GFN1-xTB (tight binding) gives TaNbW12 (space group Cmmm) a mean atomic volume of 16.7 Å^3/atom.
r2SCAN gives monoclinic TaW6(001) surface (space group No. 12) (film thickness 7.0 Å) (remark: doubtful: it includes the strain energy of another functional's geometry) a surface energy σ of 4.07 J/m^2.
PBE gives the (0001) surface of Mn3Ir (space group P63/mmc) (8.0 Å film) (remark: doubtful: it includes the strain energy of another functional's geometry) a surface energy σ of 2.62 J/m^2.
PBE gives hexagonal ordered Hf0.25Zr0.75(0001) surface (space group No. 194) (film thickness 10.2 Å) (remark: doubtful: it includes the strain energy of another functional's geometry) a surface energy σ of 1.71 J/m^2.
LDA predicts that a 2D form of Al2GeI2 has an average DOS within approximately ±0.4 eV of the Fermi level of 0.239 states/eV per atom.
SevenNet-l3i5 (machine-learned potential) gives the (11-20) surface of BaCeO2F2 (space group R3m) (4.1 Å film) a surface energy σ of 0.38 J/m^2.
SCAN gives tetragonal Cs2FI (space group No. 127) (remark: doubtful: it includes the strain energy of another functional's geometry) an E_f of -2.30 eV per atom.
PBEsol gives B at the C position (BC) in tetragonal Ge3C (space group No. 115) (1/8 substitution) a substitution energy E_sub of -1.43 eV.
PBEsol predicts that orthorhombic ZrSi2N4 (space group No. 74) has a mean atomic volume of 10.1 Å^3/atom.
PBE predicts that a neutral missing P atom (VP) (site 4 of 4) in trigonal In2GaP2Sb (space group No. 156) (supercell of 36 atoms) (remark: doubtful) has a net magnetic moment of the simulation cell (spin only) of 0.083 μ_B and a highest spin magnetic moment among all atomic sites of 0.021 μ_B.
LDA gives a neutral H interstitial in AlBN2 (space group P3m1) (under -1% of biaxial strain in the (0001) plane, 36-atom cell, from the pure elements) (remark: doubtful: it includes the strain energy of another functional's geometry) an E_f of 1.70 eV.
LDA gives hexagonal Ti3Ag(0001) surface (space group No. 194) (film thickness 7.2 Å) a work function Φ of 4.52 eV.
PBE predicts that the (11-20) surface of Tl (space group P63/mmc) (6.9 Å film) (remark: doubtful) has an average DOS within approximately ±0.2 eV of the Fermi level of 0.439 states/eV per atom.
PBE gives wolframite-type scandium tantalate(001) surface (space group No. 13) (film thickness 7.7 Å) an electron affinity χ of 3.49 eV.
r²SCAN+D3(BJ) predicts that Sc substituting for W in WMoS4 (space group P-6m2) (1 in 4) has a lattice parameter a of 3.224 Å, a c-axis length of 12.22 Å, a mean dopant–neighbour distance over the 6 closest atoms of 2.486 Å and a relative change in volume per atom of 2.287 %.
PBE predicts that cubic ordered AgBr0.25Cl0.75 (space group No. 221) has an average electronic part of the relative permittivity of 5.167, an orientationally averaged refractive index in the long-wavelength limit of 2.273 and a signed birefringence (n_ε − n_ω) of 0.000.
r2SCAN gives a neutral interstitial F atom (F_i) in ilmenite-type zinc metagermanate (supercell of 40 atoms) a calculated max. energy gap near E_F of 2.743 eV and a calculated occupied-unoccupied gap of 0.000 eV.
MACE-MPA-0 (machine-learned potential) predicts that Hf at the Mo position (HfMo) (site 1 of 2) in orthorhombic ordered Ta0.5Nb0.5MoP2 (space group No. 38) (1/6 substitution) has a substitution energy E_sub of -1.01 eV.
PBE gives In at the Si position (InSi) (site 1 of 2) in monoclinic ordered Sn0.25Si0.75O2 (space group No. 12) (1/9 substitution) a substitution energy E_sub of 5.54 eV.
PET-MAD-S 1.6 (machine-learned potential) predicts that cubic SrHfO3 (space group Pm-3m) has a mean atomic volume of 13.9 Å^3/atom.
PBE predicts that B at the Si position (BSi) in rhombohedral WSiC2 (space group No. 160) (1/7 substitution) (remark: doubtful: it includes the strain energy of another functional's geometry) has a substitution energy E_sub of 1.22 eV.
MACE-MPA-0 (machine-learned potential) predicts that rhombohedral ScZnInO4(11-20) surface (space group No. 160) (film thickness 6.9 Å) has a surface energy σ of 0.98 J/m^2.
PBEsol predicts that monoclinic CoCu(001) surface (space group No. 10) (film thickness 14.2 Å) has an average distance from each atom to its closest neighbor of 2.411 Å, a geometric slab thickness excluding atomic radii of 12.30 Å and a minimum nearest-neighbour distance of 2.364 Å.
SevenNet-l3i5 (machine-learned potential) gives Ta at the Hf position (TaHf) in tetragonal ordered Hf0.5Zr0.5N (space group No. 123) (1/8 substitution) a substitution energy E_sub of 1.64 eV.
PBEsol predicts that a neutral missing Zn atom (VZn) in trigonal ordered Mg0.5Zn0.5Te (space group No. 156) (36 atoms per supercell, pure elements as reference) has an E_f of 2.58 eV.
PBEsol predicts that Si at the Al position (SiAl) (next to 8 Al and 4 Mo) in tetragonal NbMoAl6 (space group No. 123) (1/24 substitution) has an average DOS within approximately ±0.4 eV of the Fermi level of 0.359 states/eV per atom.
PBEsol gives tetragonal CoNi3(100) surface (space group No. 139) (film thickness 6.9 Å) an average distance from each atom to its closest neighbor of 2.389 Å, a geometric slab thickness excluding atomic radii of 5.117 Å and a minimum nearest-neighbour distance of 2.367 Å.
r²SCAN+rVV10 gives a neutral missing Fe atom (VFe) (next to 8 Fe) in cubic triiron aluminide (space group No. 225) (Al-rich case, periodic cell with 32 atoms) an E_f of 1.36 eV.
r2SCAN gives hexagonal cobalt(II) selenide(11-20) surface (space group No. 194) (film thickness 3.5 Å) a work function Φ of 4.58 eV.
PBEsol gives cubic manganese disulfide(001) surface (space group No. 205) (film thickness 10.9 Å) an average distance from each atom to its closest neighbor of 2.224 Å, a geometric slab thickness excluding atomic radii of 9.713 Å and a minimum nearest-neighbour distance of 2.212 Å.
PBE gives ZrSi2-type hafnium disilicide(001) surface (film thickness 5.5 Å) a work function Φ of 4.33 eV. When HfSi2 (Cmcm) is measured, the work function is 4.51 eV (298 K).
r2SCAN gives the (111) surface of In (space group Im-3m) (4.3 Å film) a work function Φ of 4.03 eV. When In (I4/mmm) is measured, the work function is 4.12 eV.